According to DFT (PBEsol), a two-dimensional structure of manganese chloride (MnCl2) (remark: not the ground state) has a mean distance to the closest neighbouring atom of 2.515 Å, a thickness between the outermost atoms of 2.769 Å, a unit-cell parameter a of 3.637 Å and an average Mn-site bond length (6 nearest neighbors) of 2.515 Å.
According to hybrid DFT (HSE06), marcasite-type ruthenium diarsenide [No. 58] has a calculated VBM–CBM gap of 1.05 eV. As measured, it has an optical gap of 0.8 eV (powder, 295 K, approximate, diffuse reflectance).
At the revPBE+D3 level, chalcopyrite MgSiN2 [I-42d] shows a polycrystalline shear modulus in the Voigt-Reuss-Hill approximation of 99.78 GPa, a Young's modulus (Voigt–Reuss–Hill average) of 251.6 GPa, a C11 of 316.1 GPa, a C12 of 83.97 GPa and a C13 of 149.8 GPa. Measurements on MgSiN2 (Pna21) find a shear modulus of 113 GPa (powder) and a Young's modulus of 281 GPa (powder).
According to PET-MAD-S 1.6 (machine-learned potential), Ag3In3PbSb [Pm] has a B0 of 55 GPa.
At the DFT (PBEsol) level, WC-type niobium nitride (+2.4% biaxial strain parallel to (10-10)) shows a unit-cell parameter c of 2.924 Å, a density ρ of 8.066 g cm⁻³, a mean distance to the closest neighbouring atom of 2.225 Å, a shortest Nb–neighbor distance in the first coordination shell of 2.225 Å, a longest Nb–X distance (X = first-shell neighbor) of 2.254 Å and a strain component in the direction normal to (10-10) of -1.376 %. Measurements on unstrained NbN (P-6m2) find a = 2.94, c = 2.79 Å (diffraction). Measurements on unstrained NbN (δ, cubic, Fm-3m) find a density of 8.3 g/cm³.
At the DFT (LDA) level, tantalum titanium silicide (TaTiSi2) [No. 65] shows a mean atomic volume of 14.6 A^3/atom.
According to Stillinger-Weber (force field), Cd5ZnSSe5 [Cm] has a mean atomic volume of 26.3 A^3/atom.
According to DFT (PBE), InGa2PBi2 [No. 119] has a lowest zone-center optical phonon frequency (negative if imaginary) of 24.37 1/cm.